DFT results

formula	space group	system	functional	result	observed
monoclinic Mn9Co2ZnO16	No. 5	-	PBE+U	lattice constant a 8.265 Å; lattice constant b 8.190 Å; lattice constant c 9.441 Å; β of the conventional cell 90.10 °	-
monoclinic InAl3N4	No. 8	-	GGA-PBE	lattice constant a 11.87 Å; lattice constant b 3.227 Å; lattice constant c 5.615 Å; density 4.396 g/cm³; mean distance to the nearest neighbour 1.932 Å; β of the conventional cell 117.8 °	-
HfNiGe2	Pmc21	+0.5% biaxial strain in the (001) plane	GGA-PBE	lattice constant a 3.144 Å; lattice constant b 6.773 Å; lattice constant c 6.254 Å; density 9.538 g/cm³; mean distance to the nearest neighbour 2.508 Å; shortest distance from Ni to its first shell of neighbours 2.409 Å	-
tetragonal CuSn3O4	No. 99	at 1 GPa	rev-vdW-DF2	lattice constant a 3.835 Å; lattice constant c 8.822 Å; density 6.188 g/cm³; mean distance to the nearest neighbour 2.131 Å; mean distance from the Cu site to its 4 nearest neighbours 1.951 Å	-
rhombohedral CoNiO4	No. 166	-4.5% uniaxial strain along [11-20]	PBE+D3(BJ)	lattice constant a 2.809 Å; lattice constant c 27.02 Å; density 5.056 g/cm³; mean distance to the nearest neighbour 1.856 Å; shortest distance from Co to its first shell of neighbours 1.854 Å; longest distance from Co to its first shell of neighbours 1.882 Å	-
orthorhombic ZrTiN2	No. 65	-1% biaxial strain in the (010) plane	r²SCAN	lattice constant a 8.789 Å; lattice constant b 12.61 Å; lattice constant c 3.096 Å; density 6.470 g/cm³; mean distance to the nearest neighbour 2.152 Å; shortest distance from Ti to its first shell of neighbours 2.102 Å	-
tetragonal Na2Zn2CSe	No. 99	-1.2% uniaxial strain along [001]	GGA-PBEsol	lattice constant a 3.831 Å; density 4.350 g/cm³; mean distance to the nearest neighbour 2.442 Å; mean transverse strain 0.008 %	-
rhombohedral MgCd2Zn2S5	No. 160	at 2 GPa	GGA-PBE	lattice constant a 3.966 Å; lattice constant c 49.12 Å; density 4.021 g/cm³; mean distance to the nearest neighbour 2.397 Å; shortest distance from S to its first shell of neighbours 2.327 Å; longest distance from S to its first shell of neighbours 2.528 Å	-
tetragonal MgHfO3	No. 140	-	GGA-PBE	lattice constant a 5.579 Å; lattice constant c 7.976 Å; density 6.710 g/cm³; mean distance to the nearest neighbour 2.108 Å	-
trigonal ZnGeN2	No. 156	+1.5% biaxial strain in the (0001) plane	GGA-PBEsol	lattice constant a 3.220 Å; lattice constant c 5.251 Å; density 5.848 g/cm³; mean distance to the nearest neighbour 1.885 Å; longest distance from N to its first shell of neighbours 2.079 Å; strain normal to the (0001) plane -0.720 %	-
orthorhombic CoCuAl2	No. 65	-	DFT-LDA	lattice constant a 4.916 Å; lattice constant b 8.389 Å; lattice constant c 7.943 Å; density 5.367 g/cm³; mean distance to the nearest neighbour 2.415 Å	-
tetragonal Ti2Pd3AlCl2	No. 119	-	PBE+D3(BJ)	lattice constant a 3.364 Å; lattice constant c 25.88 Å; density 5.815 g/cm³; mean distance to the nearest neighbour 2.473 Å	-
orthorhombic PbHg2ZnTe4	No. 25	-0.5% biaxial strain in the (001) plane	GGA-PBEsol	lattice constant a 4.504 Å; lattice constant b 9.675 Å; lattice constant c 6.433 Å; density 7.015 g/cm³; mean distance to the nearest neighbour 2.754 Å; shortest distance from Hg to its first shell of neighbours 2.804 Å	-
SnGeSeTe	-	free-standing 2D crystal, +0.8% uniaxial strain in its plane, at right angles to a shortest lattice vector	DFT-LDA	lattice constant a 4.127 Å; lattice constant b 4.504 Å; mean distance to the nearest neighbour 2.679 Å; height between the outermost atoms 2.797 Å; shortest distance from Se to its first shell of neighbours 2.662 Å; longest distance from Se to its first shell of neighbours 2.664 Å	-
tetragonal Ti4H5	No. 111	-	GGA-PBE	lattice constant a 4.241 Å; lattice constant c 4.554 Å; density 3.985 g/cm³; mean distance to the nearest neighbour 1.883 Å; shortest distance from Ti to its first shell of neighbours 1.873 Å; longest distance from Ti to its first shell of neighbours 1.924 Å	-
O-form P2O5	-	-	r²SCAN	lattice constant a 8.131 Å; lattice constant b 16.32 Å; lattice constant c 5.267 Å; density 2.698 g/cm³; mean distance to the nearest neighbour 1.499 Å	a = 8.115, b = 16.314, c = 5.265 Å (diffraction, on the paper's own axes), density 2.737 g/cm³ (R (orthorhombic), 300 K, pycnometry)
trigonal TaNb2N3	No. 164	-	GGA-PBE	lattice constant a 3.126 Å; lattice constant c 7.619 Å; density 10.53 g/cm³; mean distance to the nearest neighbour 2.199 Å	-
monoclinic TiRuO4	No. 14	+3% biaxial strain in the (010) plane	GGA-PBE	lattice constant a 5.048 Å; lattice constant b 4.750 Å; lattice constant c 5.070 Å; density 5.819 g/cm³; mean distance to the nearest neighbour 1.987 Å; shortest distance from O to its first shell of neighbours 1.986 Å	-
monoclinic ZrPt3Si3Ge	No. 6	+1% biaxial strain in the (001) plane	GGA-PBEsol	lattice constant a 5.714 Å; lattice constant b 3.865 Å; lattice constant c 5.862 Å; density 10.89 g/cm³; mean distance to the nearest neighbour 2.491 Å; shortest distance from Zr to its first shell of neighbours 2.651 Å	-
GaB2P3	Cmc21	+1.2% biaxial strain in the (100) plane	GGA-PBE	lattice constant a 3.372 Å; lattice constant b 18.29 Å; lattice constant c 5.724 Å; density 3.467 g/cm³; mean distance to the nearest neighbour 2.048 Å; shortest distance from B to its first shell of neighbours 1.991 Å	-
trigonal InGaSb2	No. 156	-1.2% uniaxial strain along [11-20]	GGA-PBEsol	lattice constant a 4.445 Å; lattice constant c 7.351 Å; density 5.698 g/cm³; mean distance to the nearest neighbour 2.689 Å; shortest distance from Ga to its first shell of neighbours 2.654 Å; longest distance from Ga to its first shell of neighbours 2.697 Å	-
monoclinic HoEr2CoGe3	No. 12	-	GGA-PBE	lattice constant a 10.56 Å; lattice constant b 4.192 Å; lattice constant c 13.68 Å; β of the conventional cell 110.5 °	-
orthorhombic Cs2SnGeBr3Cl3	No. 47	-	GGA-PBEsol	lattice constant a 5.477 Å; lattice constant b 5.634 Å; lattice constant c 10.69 Å; density 4.043 g/cm³; mean distance to the nearest neighbour 2.920 Å; shortest distance from Cl to its first shell of neighbours 2.585 Å	-
anatase-type ZrO2	-	-2% biaxial strain in the (110) plane	GGA-PBEsol	lattice constant a 4.013 Å; lattice constant c 10.45 Å; density 4.869 g/cm³; mean distance to the nearest neighbour 2.064 Å; shortest distance from O to its first shell of neighbours 2.064 Å; longest distance from O to its first shell of neighbours 2.127 Å	unstrained ZrO2 (baddeleyite, P21/c): density 5.89 g/cm³
trigonal LaYV2O6	No. 164	spins ferromagnetic	GGA-PBEsol	lattice constant a 3.515 Å; lattice constant c 12.11 Å; density 5.454 g/cm³; mean distance to the nearest neighbour 2.031 Å	-
rhombohedral TiWCN	No. 160	-	GGA-PBEsol	lattice constant a 3.028 Å; lattice constant c 14.96 Å; density 10.81 g/cm³; mean distance to the nearest neighbour 2.116 Å	-
rhombohedral Li2VBiO6	No. 146	-1% biaxial strain in the (0001) plane	GGA-PBEsol	lattice constant a 5.157 Å; lattice constant c 14.11 Å; density 5.667 g/cm³; mean distance to the nearest neighbour 1.914 Å; shortest distance from Bi to its first shell of neighbours 2.047 Å; longest distance from Bi to its first shell of neighbours 2.221 Å	-
BaAl2ZrO6	Imm2	-	GGA-PBEsol	lattice constant a 5.454 Å; lattice constant b 7.514 Å; lattice constant c 5.325 Å; density 5.760 g/cm³; mean distance to the nearest neighbour 1.992 Å	-
trigonal In2AlAsSb2	No. 156	+2% biaxial strain in the (0001) plane	r²SCAN	lattice constant a 4.532 Å; lattice constant c 10.77 Å; density 4.986 g/cm³; mean distance to the nearest neighbour 2.684 Å; shortest distance from Al to its first shell of neighbours 2.670 Å; longest distance from Al to its first shell of neighbours 2.739 Å	-
monoclinic CoSb2	-	-0.5% uniaxial strain along [100]	GGA-PBE	lattice constant a 6.498 Å; lattice constant b 6.416 Å; lattice constant c 6.563 Å; density 8.223 g/cm³; mean distance to the nearest neighbour 2.537 Å; shortest distance from Co to its first shell of neighbours 2.513 Å	CoSb2 (P21/c): a = 6.508, b = 6.388, c = 6.543 Å (powder, on the paper's own axes); unstrained CoSb2 (P21/c): density 8.34 g/cm³ (300 K)
WC-type NbN	-	at 8 GPa	GGA-PBEsol	lattice constant a 2.910 Å; lattice constant c 2.837 Å; density 8.533 g/cm³; mean distance to the nearest neighbour 2.199 Å; shortest distance from N to its first shell of neighbours 2.199 Å; longest distance from N to its first shell of neighbours 2.199 Å	NbN (NaCl type, Fm-3m) at ambient pressure: density 8.4 g/cm³; NbN (WC type, P-6m2) at ambient pressure: a = 2.95, c = 2.772 Å (N-deficient, NbN0.80-NbN0.90)
Pd2TeSe3	P21	-1.5% biaxial strain in the (010) plane	GGA-PBEsol	lattice constant a 6.173 Å; lattice constant b 6.379 Å; lattice constant c 6.185 Å; density 7.875 g/cm³; mean distance to the nearest neighbour 2.549 Å; shortest distance from Pd to its first shell of neighbours 2.512 Å	-